Simulation summary

| Crystal | Space group | Functional | ΔE<sub>f</sub> [eV atom⁻¹] | observed |
|---|---|---|---|---|
| tetragonal LaOCl | #129 | r2SCAN meta-GGA | -3.52 | formation enthalpy = -1014 kJ/mol (powder, average of published experimental values) |